Formula; Space group; Case; Functional; Remark; Result; measured
a 6-atom Rh cluster on Ta(110); -; lowest form found, unreacted with the surface; r2SCAN+rVV10; this method missed its lab check; "average adatom–adatom binding energy per atom of the cluster, isolated-adatom reference (positive = attractive) -0.05 eV; binding energy of one atom to the rest of the adsorbed cluster, relative to an isolated adatom (positive if bound) -0.04 eV; E_f/atom, referenced to the bulk metal -0.92 eV; per-atom atomization energy of the supported cluster, to free atoms and the bare surface 6.70 eV; dissociation energy into adsorbed 4-atom and 2-atom clusters 0.07 eV; dissociation energy into adsorbed 3-atom and 3-atom clusters 0.06 eV"; -
beta-Si₃N₄; -; silicon interstitial, charge state -3, C_3h symmetry; HSE06 at r2SCAN's lattice; -; average distance between the defect Si atom and 3 neighboring Si atoms 2.344 Å; -
gas-phase reaction Al(CH3CH(CH3)O)(N(CH3)2)2 → Al(N(CH3)2)2 + CH3CH(CH3)O; -; -; r2SCAN+rVV10//PBE0-D3(BJ); not checked against measurements; reaction enthalpy at 298 K 457.1 kJ/mol; -
reduced-density amorphous InGaZnO₄ (ρ = 5.24 g cm⁻³); -; "O vacancy (charge +1; the missing O was bonded to 1 In, 2 Ga and 1 Zn; nearest metals Ga at 1.8 Å, Ga at 1.9 Å, In at 2.7 Å, Zn at 2.9 Å and Zn at 3.7 Å)"; DFT (r2SCAN); "not checked against measurements; a learned potential made the glass; this form is never the stable one in HSE06"; "standard deviation of the full EPR spectrum due to In, Ga and H hyperfine splittings 73.1 mT; overall ESR hyperfine broadening from In, Ga and H nuclei (standard deviation σ, single dominant nucleus excluded) 11.7 mT; spin-density participation ratio normalised to a cell of about 170 atoms 0.041"; -
peroxide state of self-trapped holes (charge +2) in amorphous In-Zn oxide with cation ratio In:Zn = 1:5; -; on atoms near (within a few Å of) an O site of the highest valence state, which started with Zn bonds of 1.93, 1.94, 1.97 and 2.49 Å; DD-PBE0; "a learned potential made the glass; not checked against measurements, and a related check on crystals missed; a single hole may be bound too weakly; one site in one model"; effective correlation energy U -0.96 eV; -
HfO₂ (amorphous, 6.7 surface OH per nm²); -; "C atom (in CO2; bonded to 2 O, and to O of the surface) of reacted CO2 (turned into CHO3 (with OH from the slab, on Hf)), at a coverage of 0.84/nm²"; HSE06 ΔSCF on r2SCAN+rVV10 geometries; "its lab check passed, but had no case like this; one small patch, and a learned potential made the glass; other products may be lower; less sure, as electrons probably drifted into a level that the hole pulls down"; C 1s binding energy (referenced to the vacuum level of the adsorbate-free surface, calibrated to one measured line) 294.44 eV; -
V on W's site in amorphous W2N; -; mean over sites; RPBE on r2SCAN geometries; "not checked against measurements; a learned potential made the glass"; substitution energy with bulk V and bulk W as reference states -0.60 eV; -
single B impurity on a subsurface Ni site 1.7 Å deep in ferromagnetic Ni(100); -; -; r2SCAN+rVV10 on rescaled rev-vdW-DF2 geometries; the same calculation in rev-vdW-DF2 missed its lab check on pure metals; "E_f(B_Ni) vs. BH₃(g) − 3/2 H₂(g) and FM solid Ni -0.52 eV; solute segregation energy (zero at the corresponding site 5.2 Å deep, negative where this site is more stable) -0.24 eV"; -
atomic Al adsorbed on Al/Rh-terminated RhAl(110); -; -; optB88-vdW//rev-vdW-DF2; the same calculation in rev-vdW-DF2 missed its lab check; E_f vs. bulk Al -0.64 eV; -
the reaction CH3OH* → CH3* + OH* on Si-terminated IrSi(011) (axes b < a < c); -; -; rev-vdW-DF2; -; "breaking C-O bond distance at the TS 2.20 Å; magnitude of the imaginary vibrational wavenumber at the saddle point, slab kept rigid 350 cm⁻¹; net Bader charge of the adsorbate at the transition state -0.51 e; ΔZPE‡ (forward) -0.14 eV"; -
wurtzite GaN; P6₃mc, #186; molybdenum interstitial, most stable geometry for each charge state; DD-r2SCAN; not checked against measurements; "lowest diagonal component of the elastic dipole tensor in its principal axes, for charge state +1 and a Fermi level at the valence band edge (positive if it swells the crystal) 15.4 eV; second-largest principal value of the elastic dipole tensor Pij at q = +1 with the Fermi level at the valence band edge (positive sign for expansion) 26.4 eV; most positive principal value of the elastic dipole tensor for charge state +1, Fermi level pinned at the VBM (positive for an expansive defect) 26.4 eV"; -
Ni(iPr-dad)2 adsorbed on Ni-terminated δ-Ni2Si(100) (axes b < a < c); -; iPr-dad: 1,4-diisopropyl-1,4-diazabutadiene; rev-vdW-DF2; -; "adsorption zero-point energy difference, adsorbed minus free state -0.07 eV; Bader charge on the adsorbate (net) -0.01 e; ΔΦ upon adsorption (1 adsorbate per 1.57 nm²) -1.33 eV; highest-frequency harmonic mode of the adsorbate 3075 cm⁻¹"; -
2H-WSe₂; -; arsenic-for-tungsten substitution; r2SCAN+rVV10; this charge state isn't settled; arsenic Bader net charge at a total defect charge of -2 0.43 e; -
isolated system of one neutral carbon atom and one neutral lutetium atom; -; screened-to-unscreened ratio of the internuclear potential, for the lowest state found; scalar-relativistic r2SCAN; not checked against measurements; "screening function at an interatomic distance of 0.5 Å 0.0527; screening function at an interatomic distance of 0.6 Å 0.0352; screening function at an interatomic distance of 0.7 Å 0.0235; screening function at an interatomic distance of 0.8 Å 0.0154; screening function at an interatomic distance of 0.9 Å 0.00991; screening function at an interatomic distance of 1 Å 0.00629"; -
Sb in place of one Si atom 2.5 Å below the Ni/Si-terminated NiSi(111) surface; -; axes b < a < c; BEEF-vdW on rescaled rev-vdW-DF2 geometries; the same calculation in rev-vdW-DF2 missed its lab check on pure metals; "substitution energy of Sb for Si (Sb referenced to gas-phase SbH₃ minus 3/2 H₂, Si to solid Si) -0.01 eV; solute segregation energy (zero at the corresponding site 4.9 Å deep, negative where this site is more stable) -0.08 eV"; -
*CH₃CH → *CH₂CH + *H over Cu(111); -; -; RPBE//rev-vdW-DF2; not checked against measurements; reaction energy at infinite separation of the adsorbed species 0.28 eV; -
BH overlayer on W(110); -; cell cross-section 1.14 nm^2; RPBE//rev-vdW-DF2; -; "average formation energy per adsorbed species at 20.2 per square nanometre, relative to BH₃ and H₂ in the gas phase -1.34 eV; average formation energy per adsorbed species at 23.7 per square nanometre, relative to BH₃ and H₂ in the gas phase -1.11 eV"; -
lithium-intercalated graphite (LiC₆); -; DFT-r2SCAN optimised crystal structure; DFT (PBEsol); -; "specific Sharvin conductance, (0001) plane 0.321 ×10¹⁵ S/m²; specific Sharvin conductance, (101̄0) plane 0.710 ×10¹⁵ S/m²; specific Sharvin conductance, (112̄0) plane 0.705 ×10¹⁵ S/m²; specific Sharvin conductance, (101̄1) plane 0.544 ×10¹⁵ S/m²"; -
CaRh2Si2; I4/mmm; -; DFT (r2SCAN); -; "lattice parameter along the a axis 4.073 Å; unit cell dimension c 10.007 Å"; a = 4.07 Å (powder X-ray diffraction)
hafnon (HfSiO₄); -; bismuth-for-hafnium substitution; DD-RSH-CAM; "a charge may not be stable; this method missed its lab check on levels"; "zero-phonon line energy E_ZPL for capture of an electron by the defect with charge 0 5.87 eV; structural relaxation energy after a defect of charge 0 captures an electron 1.14 eV; ⟨ħω⟩ (e⁻ capture, initial q = 0) 93 meV; lower bound on the HR factor for electron capture at charge 0 12.3; classical activation energy for non-radiative electron capture by a centre of charge 0 4.92 eV; PL band maximum ħω_max for radiative capture of a CBM electron in charge state 0 4.73 eV"; -
organosilicate glass (SiCOH) with two methyl groups to three Si (modelled as Si27C18O45H54); -; reaction Si-O + H2 → Si-H + H-O of one molecule with one Si-O bond, at one 1.64 Å bond picked as typical, with the attacked Si bonded to 3 O and 1 C, and the leaving O to 2 Si at an angle of 134° to the bond; r2SCAN+rVV10; "this method missed its lab check on reaction energies; the glass is a bond-switching model"; product-state energy with the free molecule plus empty glass as the zero of energy (negative = more stable) 1.17 eV; -
amorphous ternary oxide containing indium and gallium in a mole ratio of 1 to 2; -; "O atom (bonded to 1 In and 2 Ga; 3.10 Å from the defect) at interstitial H (charge +1; as a hydroxyl; nearest metals Ga at 2.4 Å, In at 2.5 Å, Ga at 2.6 Å, In at 2.7 Å and Ga at 2.8 Å)"; DFT (r2SCAN); "not checked against measurements; a learned potential made the glass; without the cell's charged background, about 0.2 eV higher per unit of positive charge; with the core hole its sign may differ"; "O 1s XPS binding energy shift (initial-state approximation) referenced to the mean of all O sites in the defect-free film -0.18 eV; O 1s binding energy shift without final-state effects, relative to the same atom in the absence of the defect 0.10 eV"; -
gas-phase reaction Mo(NMe2)6 + H2O → Mo(NMe2)5(OH) + HNMe2; -; -; transition-state theory on PBE0-D3(BJ); "not checked against measurements; the barrier from the reactants' complex may be much higher"; "log10(k′/s⁻¹), with k′ the pseudo-first-order rate constant at 100 Pa co-reactant and 200 °C -19.2; log10(k′/s⁻¹), with k′ the pseudo-first-order rate constant at 100 Pa co-reactant and 300 °C -15.5; log10(k′/s⁻¹), with k′ the pseudo-first-order rate constant at 100 Pa co-reactant and 400 °C -12.9"; -
reaction of HCl with GaCl₂(H₂O)–SbH₂ (model compound for GaSb) that cleaves the Ga–Sb linkage in aqueous solution; -; extra explicit H2O: 3, etchant: 1 mol/L, preassociated, pathway: metal binds incoming ligand first; ωB97M-V/C-PCM//B3LYP-D4; "this method missed its lab check; the change with temperature is unreliable; the metal has fewer neighbors than in many solids, so may react far more easily than its film; the metal may hold too few waters; ωB97M-V's barriers on metals are below measured ones"; log10 of the Eyring rate constant per bond (s⁻¹) at 80 °C and 1 M preassociated etchant 0.7; -
NiAl; Pm3̄m, #221; freestanding 2.14-nm-diameter nanowire oriented along the [100] direction, wire stoichiometry Al₄₄Ni₄₄, 88 atoms in the 1D unit cell; PBEsol on rescaled r2SCAN geometries; -; N(EF) 0.469 states/(eV atom); -
polar o-phase (Pca21) HfO₂ containing uncompensated O vacancies at a site concentration of 1.56%; -; in its most stable orientation for a coherent match to the (001) plane of the polar polymorph under -2% biaxial strain, Hf₃₂O₆₃ supercell; DFT (r2SCAN); not checked against measurements; "shortest pseudocubic lattice parameter 4.929 Å; pseudocubic lattice parameter bpc, with apc ≤ bpc ≤ cpc 5.140 Å; largest of the three pseudocubic cell lengths 5.260 Å"; -
the gas-phase reaction AlHBr2 → AlBr2 + H; -; -; ωB97M(2)//PBE0-D3(BJ); not checked against measurements; bond dissociation enthalpy (BDE) at 298 K 345.3 kJ/mol; -
SiC; P63mc; 4H polytype, in uniaxial strain normal to (10-10), lateral lattice held; DFT (r2SCAN); -; "volume change at 1.2% tensile strain 1.2 %; volume change at 3% tensile strain 3.0 %; volume change at 6% tensile strain 6.0 %; volume change at 9% tensile strain 9.0 %; volume change at 12% tensile strain 12.0 %; volume change at 15% tensile strain 15.0 %"; -
an isolated pair of neutral C and Cu atoms; -; lowest electronic state found, classical scattering by the repulsive part of the potential, by centre-of-mass energy; scalar-relativistic MP2; not checked against measurements; "cross section for momentum transfer at an energy of 100 eV 1.88 Å²; cross section for momentum transfer at an energy of 300 eV 1.08 Å²; cross section for momentum transfer at an energy of 1000 eV 0.520 Å²; cross section for momentum transfer at an energy of 3000 eV 0.214 Å²"; -
TaBr₂* + H* → TaBr* + HBr* on the N-terminated ε-TaN(101̄1) surface; -; -; RPBE//rev-vdW-DF2; this method puts whole depositions too far uphill; reaction energy at infinite separation of the adsorbed species 2.26 eV; -
hexagonal BN; -; gadolinium-for-boron substitution; DD-RSH-CAM; -; "nearest-neighbour Gd–N distance, charge state -1 2.14 Å; off-centre displacement of the Gd atom at charge -1 1.12 Å"; -
amorphous multicomponent oxide with In, Ga and Zn cations in a mole ratio of 2:3:1; -; "In atom (bonded to 6 O; 3.64 Å from the defect) at an O vacancy holding one H (charge -1; as H on metal; the missing O was bonded to 1 In, 2 Ga and 1 Zn; nearest metals Zn at 1.5 Å, Ga at 1.8 Å, Ga at 2.1 Å, Zn at 2.6 Å and In at 3.6 Å)"; DFT (r2SCAN); "such values missed their lab check, which had only other elements; a learned potential made the glass; metals trap two of the electrons, and in HSE06 such forms are almost never as stable as charge +1"; "¹¹⁵In NQCC (C_Q) -164 MHz; EFG asymmetry parameter η 0.73"; -